DFT results

With DFT (r2SCAN), we obtain for a neutral H interstitial in TaVSi (P-62m) (27-atom cell) a maximum host-atom displacement of 0.070 angstrom.

With DFT (r2SCAN), we obtain for Mn3Al3Si2Ge (Fmm2, orthorhombic) an E_f of -0.21 eV per atom.

Calculations on LaCuNiGe2 (Cmme) with DFT (PBEsol) yield a DOS within ~0.4 eV of EF of 0.446 states/eV per atom.

With r2SCAN+SOC, we obtain for Ba2ZrTiO6 (Fm-3m, cubic) a calculated maximum gap around the Fermi energy of 2.790 eV and a calculated energy of the lowest unoccupied state relative to the highest occupied state of 2.790 eV. Experimentally, Ba2ZrTiO6 (alloy, Pm-3m) has a band gap of 3.3 eV (diffuse reflectance).

With DFT (r2SCAN), we obtain for a Cu-on-Ru substitution in Ba3CaRu2O9 (P-3m1, trigonal) (16.7% Cu) (remark: doubtful: the cells may be in different spin or electronic states, so their differences needn't come from the stated change) a DOS within ~0.4 eV of EF of 0.363 states/eV per atom.

With DFT (r2SCAN), we obtain for In2Hf2O7 (C2/m, monoclinic) an average nearest-neighbor distance around Hf (CN = 5) of 2.028 angstrom.

With DFT (r2SCAN), we obtain for the (010) surface plane of Cd3Hg2STe4 (P1, triclinic) (6.7 Å film) a specific surface energy of 0.25 J/m^2.

Calculations on Au2Cu4Sn5Bi (P3m1, trigonal) with SOGGA yield a DOS within ~0.4 eV of EF of 0.368 states/eV per atom.

With HISS, we obtain for a (11-20) film of RbScS2 (about 10 Å thick, with Cs for the outermost Rb) a calculated minimum direct band gap of 3.209 eV.

Calculations on MgTi4O8 (F-43m) with hybrid DFT (HSE06) yield a DOS within ~0.4 eV of EF of 0.280 states/eV per atom.

With hybrid DFT (HSE06), we obtain for GaTaO4 (Pbcn) an E_f of -2.51 eV per atom.

Calculations on a neutral As vacancy (site 3 of 5) in In4Ga2PAs5 (Pm) (24-atom cell, from the pure elements) with DFT-LDA (remark: doubtful: it includes the strain energy of another functional's geometry) yield an E_f of 2.55 eV.